Computed values

Calculations on Hf3SnC4 in #215 with HSE06 (remark: doubtful: it includes the strain energy of another functional's geometry) yield a mixing energy relative to HfC and SnC in the F-43m structure of 52.57 meV atom⁻¹.

With PBEsol, we obtain for Al3In2As3Sb2 in Cm an effective mass of electrons of 0.05 m₀.

Calculations on tantalum-site tungsten in M'-YTaO4 (1-in-4 replacement) with PBE0@PBE yield a calculated largest energy gap near the Fermi level of 3.438 eV, a calculated E_LUMO − E_HOMO of 2.260 eV, a total magnetization of the cell of 1 μ_B and a largest on-site spin moment of 0.661 μ_B. Measurements on YTaO4 (P2/c) find an optical gap of 5.1 eV (at an unstated temperature, from absorption and luminescence, on a powder).

With r2SCAN0, we obtain for chalcopyrite CuAlSe2 in #122 a calculated largest energy gap near the Fermi level of 3.079 eV and a calculated E_LUMO − E_HOMO of 3.079 eV. Experimentally, it has a band gap of 2.71 eV (chalcopyrite).

Calculations on Cu4Al3 in #166 with EAM (force field) (remark: without LO-TO splitting) yield a highest-frequency Γ mode without LO–TO splitting of 290 cm-1.

With PET-OMAD-S+D3(BJ) (machine-learned potential), we obtain for a (001)-oriented surface of griceite (LiF) (16.0 Å thick) a surface energy of 0.7 J/m2. Experimentally, LiF (Fm-3m) has a surface energy of 0.34 J/m² (single crystal).

Calculations on the (001) surface of YNbO4 in P2/c (10.5 Å film) with HSE06@PBE yield a calculated energy gap of 5.5 eV. Experimentally, bulk YNbO4 (C2/c) has a band gap of 4.1 eV.

With LDA, we obtain for Sn2SiC in #160 a density of electronic states g(E) within roughly 0.2 eV on either side of the Fermi level of 0.218 states/eV per atom and a mean carrier speed at the Fermi energy of 3.797 10⁵ m/s.

With r2SCAN, we obtain for a LaTiAl4(11-20) slab in #191 (8.9 Å thick) a WF of 4.0 eV.

Calculations on a NiH(001) slab in #225 (9.3 Å thick) with PW91 (remark: doubtful: it includes the strain energy of another functional's geometry) yield a surface energy of 1.2 J/m2.

Calculations on the (100) surface of NiPt in C2/m (13.1 Å film) with CHGNet 0.3.0 (machine-learned potential) yield a surface energy of 1.2 J/m2.

Calculations on a neutral Ti vacancy (site 1 of 2) in ZrTi3Si8 in Cm (24-atom cell, from the pure elements) with PBE (remark: doubtful: it includes the strain energy of another functional's geometry) yield a defect formation energy of 3.3 eV.